Calculated properties

manganese thiophosphate (space group C2/m) | rev-vdW-DF2 | max. atomic spin moment ms: 4.156 Bohr magnetons; vs experimental value: ordered moment = 4.43 μB (for Mn, by neutron diffraction)
CSi₇ (space group Cm) | GGA-PBEsol | electronic density of states near the Fermi level (within about 0.2 eV): 0.070 states/eV per atom
BiGaNi₂ (space group Pmn2₁), uniaxial strain ε = +1.5% along [001] | GGA-PBE | volume: 16.4 Å3/atom
vanadium(IV) sulfide, nanosheet, same cell size and shape as WS₂ | GGA-PBE | minimum optical phonon frequency ω_min at the Γ point (imaginary modes negative): 198.9 cm-1
anhydrite (anhydrous calcium sulfate) (space group Cmcm), biaxially strained by -2.4% in the (001) plane, cell otherwise fixed | GGA-PBEsol | ⟨dNN⟩: 1.623 Å | shortest Ca nearest-neighbour distance: 2.339 Å | maximum first-shell bond length around calcium: 2.452 Å
diamond cubic elemental tin | SCAN | electronic density of states near the Fermi level (within about 0.2 eV): 0.072 states/eV per atom | GH: 23.07 GPa | E_Hill: 58.49 GPa | single-crystal elastic constant C11: 63.41 GPa | single-crystal elastic constant C12: 31.15 GPa | single-crystal elastic constant C44: 29.33 GPa; vs experimental value: C11 = 69 GPa (semiconducting form), C12 = 29.3 GPa (gray tin), C44 = 36.2 GPa (inelastic neutron scattering); Sn (I41/amd): shear modulus = 18 GPa; Sn (β, I41/amd): Young's modulus = 50 GPa (298 K)
Zn4S3O (space group Cm) | HSE06@PBE | calculated band-gap energy: 1.87 eV
SnSi3C4 (space group P-43m), -1% uniaxial strain along [111] | GW (G0W0 from PBE) | calculated lowest direct band-gap energy E_dir: 2.425 eV
GeTiO₄ (space group Cmmm) | SevenNet-0 (machine-learned potential) | E_f: -2.36 eV/atom
MnS (space group R-3m), +0.8% uniaxial strain along [0001] | revPBE+U | max. atomic spin moment ms: 4.517 Bohr magnetons; vs experimental value: unstrained MnS (α, Fm-3m): ordered moment = 5 μB (for Mn, 4.2 K)
ZrTi₂WN₄ (space group P2/m) | PET-OMat-S (machine-learned potential) | minimum optical phonon frequency ω_min at the Γ point (imaginary modes negative): -118.4 cm-1
Ni4AlAs3 (space group P-6m2), -0.5% uniaxial strain along [0001] | PET-MAD-S 1.6 (machine-learned potential) | volume: 13.9 Å3/atom
GeBi₃SbSe₇ (space group P3m1) | optB88-vdW (remark: doubtful: the gap is so narrow that the bands may be inverted) | CBM effective mass: 0.14 m₀
GeSiO₄ (space group Cmmm), uniaxial strain ε = -2.4% along [100] | rigid-ion Morse (force field) | E_strain: 5.930 meV atom⁻¹ | uniaxial stress (+ tensile, − compressive): -9.153 GPa
Zn₅CdS₅Se (space group P3m1), (11-20) plane strained biaxially by -2% | PBE+D3 | calculated band-gap energy: 1.50 eV
aluminum orthotantalate (space group P-4m2), pressurized to 4.5 GPa | HSE06 | calculated band-gap energy: 4.62 eV
MoWNb₂S₈ (space group Pmm2), (010) plane strained biaxially by +1% | r²SCAN+rVV10 | cell parameter a: 3.290 Å | length of lattice vector b: 12.04 Å | c-axis lattice parameter: 5.707 Å | density: 5.301 g/cc | ⟨dNN⟩: 2.443 Å | shortest Mo nearest-neighbour distance: 2.433 Å
ideal β-cristobalite germanium(IV) oxide, (110) plane strained biaxially by -2% | HSE06@PBE | calculated band-gap energy: 4.52 eV; vs experimental value: unstrained GeO2 (rutile, P42/mnm): band gap = 4.68 eV
GeSiC₂ (space group P3m1), (11-20) plane strained biaxially by +3.6% | LDA (remark: without LO-TO splitting) | top zone-centre optical mode: 731 cm-1
CoNi4Si10 (space group I4/m) | GGA-PBEsol | volume: 12.9 Å3/atom
Sn7Si3 (space group R3m) | SevenNet-l3i5 (machine-learned potential) | GH: 16.37 GPa | E_Hill: 43.45 GPa | single-crystal elastic constant C11: 64.88 GPa | single-crystal elastic constant C12: 29.76 GPa | single-crystal elastic constant C13: 28.45 GPa | single-crystal elastic constant C33: 74.18 GPa
InScY₂N₄ (space group P2/m) | r²SCAN | bulk modulus B0: 180 GPa
Li₅NaP₂ (space group P3m1), (0001) plane strained biaxially by -1% | PET-OMAD-S (machine-learned potential) | E_strain: 0.920 meV atom⁻¹ | average of the two in-plane principal stresses (tension taken as positive): -0.974 GPa
tripotassium antimonide (space group P6₃/mmc), pressurized to 1.5 GPa | r²SCAN | cell parameter a: 5.902 Å | c-axis lattice parameter: 10.40 Å | density: 2.530 g/cc | ⟨dNN⟩: 3.426 Å | shortest Sb nearest-neighbour distance: 3.407 Å | maximum first-shell bond length around antimony: 3.818 Å; vs experimental value: K3Sb (P63/mmc) at ambient pressure: a = 6.037 Å; K3Sb (hexagonal, P63/mmc) at ambient pressure: density = 2.35 g/cm³ (calculated from crystal structure)
wurtzite CdS (space group P63mc), +1.5% biaxial strain in the (0001) plane | GGA-PBE | strain along the (0001) plane normal: -1.355 %
NiPtIrFe₃ (space group P4mm) | GGA-PBEsol (remark: not the ground state) | E_f: 0.04 eV/atom
MnSrSb₂ (space group I-4m2), pressurized to 8 GPa | PBEsol0 | max. atomic spin moment ms: 4.190 Bohr magnetons; vs experimental value: MnSrSb2 (orthorhombic Pnma) at ambient pressure: ordered moment = 4 μB (single crystal, for Mn, 80 K, single-crystal neutron diffraction)
15R-carborundum (space group R3m) | PW91 (remark: doubtful: it includes the strain energy of another functional's geometry) | E_f: -0.28 eV/atom; vs experimental value: formation enthalpy = -65.6 kJ/mol (15R, 298 K)
Sn₃Sr₂Ba₂Si₅ (space group Cm), (001) plane strained biaxially by -2% | r²SCAN | volume: 27.7 Å3/atom
Nd2Fe15Al2 (space group R-3m) | GGA-PBE | volume: 13.7 Å3/atom
SnCuAg₂ (space group P2₁/m), uniaxial strain ε = +0.5% along [001] | GGA-PBE | volume: 17.8 Å3/atom
AlInY₂N₄ (space group P2/m) | GGA-PBEsol | density: 6.295 g/cc | ⟨dNN⟩: 2.250 Å | cell parameter a: 5.530 Å | length of lattice vector b: 3.324 Å | c-axis lattice parameter: 5.726 Å | β (conventional cell): 109.7 deg